- HfSn3O8 in C222, -0.75% biaxial strain in the (001) plane: r²SCAN atomic volume 13.7 Å^3/atom
- SnGe₂Si₃N₈ in C2/m, +3.6% uniaxial strain along [100]: LDA atomic volume 9.8 Å^3/atom
- ZrTiGe2Si2 in P2: MACE-MPA-0 (machine-learned potential) atomic volume 16.1 Å^3/atom
- W₃TaS₂Se₆ in Pm, +0.75% uniaxial strain along [001]: LDA atomic volume 19.3 Å^3/atom
- TiTa2Nb2N5 in R3m, at 12 GPa: GGA-PBE atomic volume 10.2 Å^3/atom
- Sr2CoMoO6 in Fm-3m, at 2 GPa: MACE-MPA-0 (machine-learned potential) atomic volume 12.8 Å^3/atom
- fcc titanium, -1.5% biaxial strain in the (110) plane: PET-OMat-S (machine-learned potential) atomic volume 17.0 Å^3/atom; vs measured: unstrained Ti (P63/mmc): volume 17.66 Å³/atom (diffraction)
- body-centered cubic silver: EAM (force field) atomic volume 17.2 Å^3/atom; vs measured: Ag (Fm-3m): volume 17.06 Å³/atom (diffraction)
- CsSe₂O₆ in Fd-3m: r2SCAN+D4 atomic volume 13.0 Å^3/atom
- Co₇Mo₄Ti₂ in R3m: r²SCAN atomic volume 12.5 Å^3/atom
- Pd₂CoSi₆ in P-3m1: GGA-PBE atomic volume 15.0 Å^3/atom
- HgCsBr₃ in Pm-3m: r²SCAN atomic volume 35.3 Å^3/atom; vs measured: volume 38.42 Å³/atom (diffraction)